DFT results

r²SCAN+rVV10 run on pyrophanite (manganese(II) titanate) (R-3, rhombohedral) finished: largest on-site spin moment = 4.433 μ_B; vs lab value: ordered moment 4.55 μB (trigonal, for Mn, 4.2 K)
GGA-PBEsol run on NiWO4 (P2/c), +3% uniaxial strain along [100] (remark: not the ground state) finished: largest on-site spin moment = 1.507 μ_B, strain energy E_s = 4.383 meV per atom, uniaxial stress σ (positive in tension) = 4.547 GPa; vs lab value: NiWO4 (P2/c): ordered moment 2.25 μB (for Ni, by neutron diffraction, on a single crystal)
GGA-PBEsol run on cobalt rhodite (Fd-3m, cubic), under biaxial strain of +2% in the (001) plane finished: largest on-site spin moment = 2.308 μ_B, strain energy E_s = 6.734 meV per atom, average in-plane stress (tensile positive) = 5.236 GPa; vs lab value: CoRh2O4 (Fd-3m): ordered moment 3.11 μB (for Co, at 4 K, by neutron diffraction, on a powder)
LDA run on vanadium monoselenide (Cmcm, orthorhombic), at 2 GPa finished: largest on-site spin moment = 2.438 μ_B
B3LYP run on FeCuC2O6 (R-3, rhombohedral), under biaxial strain of -1.5% in the (0001) plane finished: largest on-site spin moment = 3.941 μ_B
GGA-PBE run on Ni4Pd5Ta2Ti (I4/mmm, tetragonal) finished: largest on-site spin moment = 0.000 μ_B
r²SCAN run on ZrVS4 (P-6m2) finished: largest on-site spin moment = 1.154 μ_B
GGA-PBEsol run on FeLi2O3 (Cmc2_1, orthorhombic), +2% biaxial (100) strain at constant perpendicular cell length finished: largest on-site spin moment = 2.688 μ_B, strain energy E_s = 4.034 meV per atom, average in-plane stress (tensile positive) = 3.475 GPa
GGA-PBEsol run on MnCdTe2 (Pm, monoclinic) finished: largest on-site spin moment = 4.128 μ_B
r²SCAN run on Li2MnO2F (Cc) finished: largest on-site spin moment = 3.335 μ_B
PBE+U run on NbMnCa2O6 (P2_1/c, monoclinic) finished: largest on-site spin moment = 3.840 μ_B
GGA-PBEsol run on spinel nickel germanate, (001)-layered antiferromagnetic order finished: largest on-site spin moment = 1.535 μ_B, relative energy E_rel (FM-initialized state taken as zero) = 21.13 meV per Ni atom; vs lab value: Ni2GeO4 (cubic, Fd-3m): ordered moment 2.2 μB (for Ni, 4.2 K)
r²SCAN run on AlFeNa2F7 (Imma, orthorhombic) finished: largest on-site spin moment = 3.700 μ_B
PBE+U run on VMgOF3 (C222_1, orthorhombic) finished: largest on-site spin moment = 1.940 μ_B
LDA run on MnCl2 (C2/m), +0.75% shear strain between [100] and [010] finished: largest on-site spin moment = 4.305 μ_B
GGA-PBEsol run on Fe6PdNi (P4/mmm), -3% biaxial strain in the (001) plane finished: largest on-site spin moment = 2.680 μ_B, strain energy E_s = 2.634 meV per atom, average in-plane stress (tensile positive) = -0.702 GPa
GGA-PBE run on Ti4Co4Si7 (I4/mmm, tetragonal) finished: largest on-site spin moment = 0.000 μ_B
GGA-PBE run on vanadium dioxide (I4/m, tetragonal), ferromagnetic order finished: largest on-site spin moment = 1.040 μ_B
GGA-PBEsol run on CrRb3Br6 (I4/mmm, tetragonal), at 8 GPa finished: largest on-site spin moment = 2.608 μ_B
GGA-PBE run on MnNaH3 (Pm-3m, cubic), under biaxial strain of -1.5% in the (111) plane (remark: not the ground state) finished: largest on-site spin moment = 3.655 μ_B
HSE run on ScMnO3 (R-3c) finished: largest on-site spin moment = 3.519 μ_B; vs lab value: ScMnO3 (hexagonal, P63cm): ordered moment 4 μB (for Mn, 4.2 K, approximate)
GGA-PBE run on Ni12AsP2 (Pm) finished: largest on-site spin moment = 0.000 μ_B
PBE+U run on CrMnAg2F7 (Imma, orthorhombic) finished: largest on-site spin moment = 4.670 μ_B
PBE+U run on ScCrO3 (R3c) finished: largest on-site spin moment = 2.979 μ_B; vs lab value: ScCrO3 (Pnma): ordered moment 2.7 μB (for Cr, 1.5 K, neutron powder diffraction)